HSE06+BSE run on Xe (space group P63/mmc), at 2 GPa finished: lowest direct exciton binding energy = 0.751 eV, spectral position of the lowest-energy bright exciton = 6.778 eV, real part of the complex refractive index at 589 nm with excitonic effects = 1.789 [lab value: Xe (solid, Fm-3m) at ambient pressure: exciton binding energy 1 eV (Γ(3/2) exciton series, VUV absorption exciton series), refractive index 1.443 (at 546.1 nm, solid at the triple point)]
DFT (r2SCAN) run on HI3 (space group P2_1/m, No. 11) finished: calculated direct band gap = 1.105 eV
hybrid DFT (HSE06) run on PdPt5Ge3 (space group Amm2) finished: atomic volume = 15 A^3/atom
DFT-PBEsol run on In4N2AsSb (space group P-4m2, No. 115) finished: atomic volume = 22 A^3/atom
rev-vdW-DF2 run on GeTe3 (space group P2_1/m, No. 11) finished: DOS within ~0.2 eV of EF = 0.574 states/eV per atom
DFT-PBEsol run on SiSn (space group Cm, No. 8), -1.5% biaxial strain in the (001) plane finished: atomic volume = 29 A^3/atom
DFT (LDA) run on ScGeSbSe4 (space group R3m) (remark: doubtful: it includes the strain energy of another functional's geometry) finished: E_f = -0.7 eV/atom
DFT (LDA) run on barium lead manganese oxide (BaPbMnO4) (space group I4mm, No. 107) finished: net magnetic moment μ = 0.0 μB per atom
DFT (r2SCAN) run on scandium iridium iron boride (ScIrFeB2) (space group I-4m2, No. 119) finished: net magnetic moment μ = 0.5 μB per atom
DFT (r2SCAN) run on Mg3S2Se (space group R3m) finished: atomic volume = 24 A^3/atom
SCAN run on divanadium nitride (space group P4_2/mnm, No. 136) finished: calculated band-gap energy = 0.0 eV
DFT-PBEsol run on Cd3Zn2S4Se (space group Imm2, No. 44) finished: DOS within ~0.2 eV of EF = 0.187 states/eV per atom
MACE-MPA-0 (machine-learned potential) run on Ti4RuAu intermetallic (space group P4/mmm, No. 123) finished: second-order elastic constant C44 = 80.92 GPa, Poisson's ratio (Voigt–Reuss–Hill average) = 0.317, isotropic aggregate VP = 5.390 km s⁻¹, transverse acoustic velocity vT in polycrystalline form = 2.790 km s⁻¹, Debye temperature from elastic constants = 367.4 K
DFT (r2SCAN) run on ruthenium gallium germanide (Ru3GaGe2) (space group P6_3/mmc, No. 194) finished: DOS within ~0.4 eV of EF = 1.159 states/eV per atom, total energy minus that of the P6/mmm configuration in which 60% of pairs are unlike = 90.81 meV/atom
r2SCAN+D3(BJ) run on C17H15NO4 (space group P1, No. 1), +2% biaxial strain in the (001) plane, other dimensions held finished: electron effective mass = 4.16 m0
PET-OMat-S (machine-learned potential) run on manganese chromium titanium selenide (MnCr2TiSe6) (space group R3, No. 146) finished: second-order elastic constant C44 = 41.67 GPa, Poisson's ratio (Voigt–Reuss–Hill average) = 0.281, isotropic aggregate VP = 4.358 km s⁻¹, transverse acoustic velocity vT in polycrystalline form = 2.406 km s⁻¹, Debye temperature from elastic constants = 290.6 K
DFT (r2SCAN) run on lithium hafnium chloride (LiHf2Cl6) (space group P-31m, No. 162), at 1.5 GPa finished: cell parameter a = 5.950 Å, lattice parameter c = 6.109 Å, calculated density = 5.112 g/cc, mean nearest-neighbour distance = 2.477 Å, shortest bond length from Li to its first coordination sphere = 2.462 Å, longest Li–neighbour distance in the first coordination sphere = 2.462 Å
DFT-PBEsol run on Ni2CuTi5 intermetallic (space group Imm2, No. 44), on the lattice of Ni2CuAl5 finished: bulk modulus K = 185 GPa
hybrid DFT (HSE06) run on Ba2CdSe2F2 (space group P-4m2, No. 115), +1.2% shear strain between [100] and [001] finished: calculated band-gap energy = 2.9 eV
DFT (LDA) run on Zr3TaSb2As2 (space group P-6m2) finished: DOS within ~0.4 eV of EF = 0.416 states/eV per atom
DFT-PBEsol run on Ni (space group Fm-3m), +1.5% uniaxial strain along [111], other dimensions held finished: DOS within ~0.2 eV of EF = 1.708 states/eV per atom, mean carrier speed at the Fermi energy = 2.763 10⁵ m/s, spin polarization ratio near the Fermi energy = -80.19 %, maximum atom-resolved spin moment = 0.616 μB, energy relative to the unstrained structure = 2.773 meV/atom, uniaxial stress (tension positive) = 5.882 GPa [lab value: unstrained Ni (Fm-3m): ordered moment 0.6 μB (for Ni, reduced to saturation at 0 K)]
mBEEF run on Bi2Sb2Se3Te3 (space group R3m) (remark: doubtful: it includes the strain energy of another functional's geometry) finished: E_f = -0.2 eV/atom
hybrid DFT (HSE06) run on potassium sulfide (KS3) (space group C2, No. 5) finished: electron effective mass = 1.47 m0
r2SCAN+rVV10 run on C8H7ClO2Ru (space group P-1, No. 2), at 4 GPa (remark: doubtful) finished: electron effective mass = 2.95 m0